We ran r2SCAN, against HSE06's band edges on the point defect Fᵢ in zinc aluminate spinel (space group No. 227) and found that its donor ionization energy is 3.50 eV, its acceptor level above the VBM is 2.48 eV and its deepest defect level measured from the nearest band edge is 2.48 eV. We ran r2SCAN meta-GGA on Ti2WRe (space group Fm-3m) and found that its magnetization M is 0.0 Bohr magnetons per atom. We ran r2SCAN meta-GGA on ScTa3N4 (space group P-3m1) and found that its bulk modulus B is 321 GPa. We ran r2SCAN meta-GGA on MgTi3Ta2C6 (space group C2/m) and found that its average volume per atom is 11 A^3/atom. When the (011̄2) surface plane of IrAsSe (space group No. 148) is calculated with r2SCAN+rVV10, the E_surf is 1.6 J m⁻². When LaNb3O9 (space group P-3c1) is calculated with r2SCAN meta-GGA, the calculated minimum vertical gap between the valence and conduction bands is 2.33 eV. When KSiF₅ (space group No. 8) is calculated with r2SCAN+rVV10, the calculated bandgap energy is 6.7 eV. When 1T-zirconium disulphide is calculated with r2SCAN+rVV10, the bulk modulus B is 38 GPa. Experimentally, it has a bulk modulus of 32.7 GPa (powder, synchrotron XRD without pressure medium).